LiH2AsO4 (Pna21): calculated and measured properties

Volume
- experiment: 11.31 Å³/atom (diffraction)
- calculated, r2SCAN meta-GGA: 11.27 Å³/atom
- calculated, the RPA on the volume (on r2SCAN's orbitals): 11.41 Å³/atom
- calculated, r2SCAN+D4: 11.07 Å³/atom